| formula | symmetry | system | theory | remark | theoretical band gap [eV] | measured |
|---|---|---|---|---|---|---|
| AuClTe2 | Cmcm, orthorhombic | +1% uniaxial strain along [100] | PBE+D3(BJ) | - | 0.00 | - |
| CrCoAs | P4/nmm | +4.5% biaxial strain in the (001) plane | DFT (LDA) | - | 0.00 | - |
| ordered Ge0.5Si0.5O2 | I4_1/a, tetragonal | on the lattice of SnSiO4 | PBE0@PBE | - | 3.39 | - |
| AsAu3S3 | R3c, rhombohedral | - | PBE0 | - | 2.67 | - |
| C6GeSi5 | P31m, trigonal | - | DFT-r2SCAN | - | 2.75 | - |
| c-zirconium dioxide | - | - | GW (G0W0@PBE) | - | 4.67 | band gap = 5.8 eV (cubic fluorite, indirect) |
| SSeSn | - | atomically thin sheet, -1.6% biaxial strain in its plane | DFT-HSE06 | - | 1.61 | - |
| B5GaN3P3 | P-6m2, hexagonal | at 1 GPa | HSE06@PBE | - | 0.91 | - |
| ordered Ge0.5625Si0.4375 | P3m1, trigonal | +1% biaxial strain in the (10-10) plane | GFN1-xTB (tight binding) | doubtful: the gap is so narrow that the bands may be crossed or inverted | 0.11 | - |
| 3R-CuO2Sc | - | at 3 GPa | r²SCANh | - | 3.30 | CuO2Sc (3-layer polytype, R-3m) at ambient pressure: optical gap = 3.88 eV (powder, UV-vis absorption spectra) |
| Ge2SbAlTe5 | P3m1 | - | DFT-HSE06 | - | 0.30 | - |
| O6Pb2SnTi | P4mm, tetragonal | -2% uniaxial strain along [110] | PBEsol0 | - | 2.98 | - |
| In2GaAlN4 | Pm | +2% uniaxial strain along [001] | HSE06@PBE | - | 1.67 | - |
| CNNaO | R3m, rhombohedral | +1.6% uniaxial strain along [0001] | PBE0 | - | 6.59 | - |
| ordered GaSe0.5S0.5 | - | atomically thin sheet, +2% biaxial strain in its plane | HSE06@PBE | - | 2.41 | - |
| Na2O3Zn2 | P2_1/c, monoclinic | -3.6% biaxial strain in the (100) plane, other dimensions held | HSE06@PBE | - | 3.00 | - |